VFe₂B₄ (space group Immm)
functional: DFT-r2SCAN
volume: 8.0 Å³ per atom

Zr₂P (space group P6̄2m)
functional: DFT-r2SCAN
volume: 18.6 Å³ per atom

hexagonal lanthanum oxysulfide
functional: DFT-r2SCAN
volume: 19.9 Å³ per atom
experiment: volume 19.70 Å³/atom (diffraction)

Y₂Ni₃Sn₅ (space group Cmc2₁)
functional: DFT-r2SCAN
volume: 20.0 Å³ per atom

RhSbS (space group P2₁3)
functional: DFT-r2SCAN
volume: 18.7 Å³ per atom

yttrium calcium oxyborate (Ca₄YO(BO₃)₃) (space group Cm)
functional: DFT-r2SCAN
volume: 12.4 Å³ per atom

B-niobium pentoxide (space group C2/c)
functional: r²SCANh
volume: 12.0 Å³ per atom
experiment: volume 11.91 Å³/atom (diffraction)

α-beryllium chloride
functional: HSE06+D3
volume: 21.6 Å³ per atom
experiment: volume 22.58 Å³/atom (diffraction)

Cu₄MnTe₄ (space group I4̄2m)
functional: DFT-r2SCAN
volume: 23.4 Å³ per atom

Rb₂CuTaSe₄ (space group Fddd)
functional: DFT-r2SCAN
volume: 31.6 Å³ per atom
experiment: volume 31.01 Å³/atom (diffraction)

Ag₂HgGeS₄ (space group I4̄2m)
functional: DFT-HSE06
volume: 23.4 Å³ per atom

scheelite-type sodium yttrium molybdate (space group I4̄)
functional: r²SCAN+rVV10
volume: 12.4 Å³ per atom

chromium selenide bromide (CrSeBr) (space group Pmmn)
functional: r²SCAN+rVV10
volume: 23.6 Å³ per atom

Au₅Sn₄Sb (space group R3̄m)
functional: DFT-r2SCAN
volume: 23.0 Å³ per atom

antifluorite rubidium telluride
functional: HSEsol
volume: 49.9 Å³ per atom

Ba₃SeO₆ (space group C2/m)
functional: DFT-r2SCAN
volume: 15.8 Å³ per atom